Compound	Space group	Theory	Calculated band-gap energy [eV]	measured
Ti2V2C3	C2/m, #12	r2SCAN	0.0	-
1T-NiTe2	P-3m1	HSE06	0.0	band gap 0 eV (a metal, no gap)
Cr3N2	C2/m	HSE06	0.0	-
MgNbNi2	Fm-3m	r2SCAN	0.0	-
Au2S	Cmcm, #63	HSE06	0.9	-
Ba2Pt3O8	C2/m	HSE06	2.5	-
LuTiO3Cl	C2/m, #12	r2SCAN	3.6	-
AgPuS2	P21/m	HSE06	2.5	-
Mn2Cu2Al3	Cmmm, #65	r2SCAN	0.0	-
La4CuIn3	P4/mmm, #123	r2SCAN	0.0	-
CaBeSbH	P3m1, #156	HSE06	1.9	-
FeNiRh2	I4/mmm, #139	HSE06	0.0	-
LaTeS	P4/nmm, #129	r2SCAN+rVV10	0.0	-
Sc3Ru2RhGa3	P-62m, #189	r2SCAN	0.0	-
CuV5O12	C2	HSE06	1.2	-
Hf2NiCu3	P4mm	r2SCAN	0.0	-